Calculated properties

| Crystal | Space group | System | Method | Remark | net spin moment [μB/atom] | observed |
|---|---|---|---|---|---|---|
| PuB12 | Fm-3m | - | SCAN+rVV10 | - | 0.32 | - |
| ZrPt₅Co₂ | I4/mmm | - | GGA-PBEsol | - | 0.58 | - |
| Sr₈TiRuO₁₂ | R3̄ | - | HSE | - | 0.09 | - |
| GdMnSi | P4/nmm | -1% (100) biaxial strain | GGA-PBEsol | - | 3.07 | unstrained GdMnSi (P4/nmm): saturation moment per atom = 1.667 μB (magnetisation) |
| Mn2VS4 | C2/m | - | HSE | - | 1.28 | - |
| Y6Co4AgAu | I4/mmm | - | HSEsol | - | 0.27 | - |
| Co₄Pd₃Ni₃ | P3m1 | - | BEEF-vdW | - | 0.98 | - |
| Mn3Ge | Pm-3n | - | LDA (VWN) | doubtful | 0.38 | Mn3Ge (D0_22, I4/mmm): saturation moment per atom = 0.23 μB (298 K, composition Mn3.4Ge) |
| C₁₀H₂CuF₁₂O₄ | P1̄ | external pressure of 2 GPa | HSE06+D3(BJ) | - | 0.03 | - |
| Sr₂Co₂CuO₅ | Amm2 | cell parameters taken from Ca₂Co₂CuO₅ | r²SCAN | - | 0.48 | - |
| NbTiMoSe₆ | P3m1 | - | HSE | - | 0.11 | - |
| Sr₃MgFe₂O₉ | P3̄m1 | -1.5% (0001) biaxial strain | r²SCAN | - | 0.00 | - |
| Ce2AsCl2I | P4mm | +2% uniaxial strain along [001] | LAK | - | 0.33 | - |
| Ta₂Co₃NiSi₄ | P4̄m2 | - | GGA-PBEsol | - | 0.06 | - |
| paramontroseite VO₂ | - | uniaxial strain ε = -1% along [001] | LDA | - | 0.33 | - |
| HfFe₄Al | F4̄3m | AFM ↑↑↓↓ | r²SCAN | - | 0.00 | - |
| TaPtCoZn | F4̄3m | - | MN12-SX | not the ground state | 0.50 | - |
| Fe₆CoPd₂Ni₃ | P4mm | - | r²SCAN | - | 1.83 | - |
| Ag2FeSiS4 | Pc | spins up-up-down-down | GGA-PBEsol | - | 0.00 | - |
| Fe3Al | Fm-3m | +1.5% uniaxial strain along [110], other dimensions held | r²SCAN | - | 1.89 | unstrained Fe3Al (Fm-3m): saturation moment per atom = 1.3 μB |
| FePdNi | P6̄m2 | - | AM05+SOC | - | 1.27 | - |
| Ba₄NiTaO₈ | Cmmm | - | r²SCAN | - | 0.07 | - |
| NiFe₃O₆ | Cmmm | - | AM05 | - | 0.43 | - |
| Ti₃Ag₃Co₂ | R3̄m | cell parameters taken from Ti₃Ag₃Pt₂ | r²SCAN | - | 0.45 | - |